DFT results

Q: What does HSE06 give for Cd3O2S (space group Cc)?
A: The calculated Eg^dir is 1.15 eV, the calculated band-gap energy (incl. SOC) is 1.15 eV, the crystallographic density Dx is 5.90 g/cm^3 and the energy above the convex hull of competing phases is 52 meV per atom.

Task: estimate the r2SCAN result for AgCu2PSe4 (space group I-42m).
Answer: mean atomic volume 21.8 Å3/atom

Task: estimate the r2SCAN result for barium zirconium niobium oxide (Ba4ZrNb9O18) (space group I4/mmm).
Answer: mean atomic volume 13.5 Å3/atom

Experimentally, Sr3V2O8 (R-3m) has a volume of 14.10 Å³/atom (diffraction).
Task: estimate the r2SCAN+rVV10 result for palmierite-type strontium orthovanadate.
Answer: mean atomic volume 13.9 Å3/atom

Q: What does r2SCAN give for titanium niobium nitride (Ti3NbN4) (space group Pm-3m)?
A: The modulus of rigidity (G) is 191 GPa and the elastic modulus is 474 GPa.

Q: What does G0W0 from r2SCAN (with r2SCAN's spin-orbit coupling added) give for α-trizinc divanadate?
A: The lowest direct bandgap relative to the fundamental bandgap (one-shot GW with spin-orbit interaction) is 0.07 eV.

Task: estimate the r2SCAN result for Ca2Zn3Ga (space group Cm).
Answer: E_f -0.41 eV per atom

Task: estimate the DD-RSH-CAM result for CdAlSbTe (space group Pmn2_1).
Answer: calculated DD-RSH-CAM band gap 2.29 eV

Task: estimate the r2SCAN+rVV10 result for Ge2Te3 (space group P-31m).
Answer: layer exfoliation energy 22.2 meV Å⁻² and exfoliation energy excluding the vdW contribution 6.55 meV Å⁻²

Q: What does r2SCAN give for the (100) surface plane of Mg-Pd-Ga compound Mg4PdGa3 (space group Pmm2)?
A: The specific surface energy is 0.85 J m-2.

Task: estimate the r2SCAN result for the (011) surface plane of iridium silicide (Ir3Si4) (space group Pnma).
Answer: specific surface energy 1.57 J m-2

Task: estimate the derived from HSE06, and from the study of doping limits (r2SCAN, against HSE06's band edges) result for HgInPSe (space group Pmn21).
Answer: separation of the n-type and p-type Fermi-level pinning energies 0.17 eV

Q: What does the study of adsorption in HSE06 (starting from r2SCAN's structures) give for the (010) surface plane of cesium nickel antimonide (Cs2NiSb2) (space group Cmcm) (remark: at this coverage)?
A: The E_ads(H) from HSE06 is 0.827 eV and the ΔE_ads(H) − ΔE_ads(CO) (HSE06) is 0.97 eV.

Q: What does HSE06 give for MgTeO4 (space group P2/c)?
A: The mean atomic volume is 11.0 Å3/atom.

Task: estimate the r2SCAN+D4 result for HfTa2Te6 (space group C2/m).
Answer: layer exfoliation energy 18.5 meV Å⁻²

Task: estimate the HSE06 result for Mg2HgZn2Se5 (space group Cm).
Answer: calculated bandgap energy 2.05 eV

Q: What does r2SCAN give for the Pd-Ag-Zn compound Pd2Ag4Zn (space group I4/mmm)?
A: The E_f is -0.22 eV per atom.

Q: What does r2SCAN give for TiNi7 (space group P-6m2)?
A: The highest magnetic moment on any atom is 0.72 μB, the magnetic polarization J is 0.32 T, the unsigned degree of spin polarisation at EF is 76 % and the lowest energy among non-FM spin configurations, referenced to FM is 8 meV per magnetic atom.

Task: estimate the HSE06 result for Ag3PSe4 (space group Pmn2_1).
Answer: net spin moment 0.00 μB per atom

Q: What does a hydrogen-like model (on r2SCAN's band mass) give for Na_i in α-strontium monoaluminate (remark: a hydrogen-like estimate)?
A: The EC − ED is 0.08 eV and the depth of the defect's deepest level from the nearer band edge is 0.08 eV.

Task: estimate the r2SCAN+rVV10 result for the (110) surface plane of actinium aluminum selenide (Ac3AlSe6) (space group Cmc2_1).
Answer: electron affinity Eea calculated with a semilocal XC functional 3.10 eV and semilocal IP 5.50 eV

Q: What does r2SCAN give for the Cu-Be compound Cu3Be (space group P4/mmm)?
A: The E_f is -0.05 eV per atom.

Task: estimate the HSE06 result for ZnSnAsP (space group I2_12_12_1).
Answer: calculated bandgap energy 1.20 eV

Q: What does r2SCAN give for the (001) surface of CaMgZn (space group Amm2)?
A: The specific surface energy is 0.73 J m-2.